LDA gives CdCN₂ in C2/m, #12 a volume of 12 Å³/atom. Experiment gives CdCN2 (R-3m) a volume of 13.10 Å³/atom (diffraction).
PET-OMAD-S (machine-learned potential) gives ordered In₀.₄Ga₀.₆N in R3m, #160 a volume of 13 Å³/atom.
PBEsol gives ZrRh₂Cu in P4/mmm, #123 a volume of 14 Å³/atom.
MACE-MPA-0 (machine-learned potential) gives GeSi₂ in P3̄m1, #164 ((0001) biaxial strain, ε = +0.5%) a volume of 21 Å³/atom.
MACE-MPA-0 (machine-learned potential) predicts that ZrNb₂Mn in Immm, #71 has a volume of 17 Å³/atom.
rev-vdW-DF2 gives Al₃As₃Si₃SeS₂ in P31m, #157 a volume of 23 Å³/atom.
PBEsol predicts that Mg2Pt in C2/c has a volume of 17 Å³/atom.
rVV10 gives At₂Br in C2, #5 a volume of 42 Å³/atom.
PET-OMat-S (machine-learned potential) predicts that V₄S₃O₃ in C2, #5 has a volume of 15 Å³/atom.
PET-OMAD-S (machine-learned potential) gives ordered GeS₀.₂Se₀.₆Te₀.₂ in R3m, #160 ((0001) biaxial strain, ε = +1%) a volume of 22 Å³/atom.
r2SCAN predicts that FeGa₃ in P4₂/mnm, #136 has a volume of 16 Å³/atom. When FeGa3 (P42/mnm) is measured, the volume is 16.07 Å³/atom (diffraction).
PBEsol gives ZnInGaHfN₄ in Pm, #6 a volume of 13 Å³/atom.
PET-MAD-S 1.6 (machine-learned potential) gives Al3GaN2AsSb in Pmm2 a volume of 18 Å³/atom.
r2SCAN gives CdB₂GeO₆ in R3̄, #148 a volume of 10 Å³/atom.
r2SCAN predicts that HfZr₂SiC₄ in P3m1, #156 ((112̄0) biaxial strain, ε = -0.75%) has a volume of 15 Å³/atom.
r2SCAN predicts that Ca₂BeSbBi in Cmc2₁, #36 has a volume of 27 Å³/atom.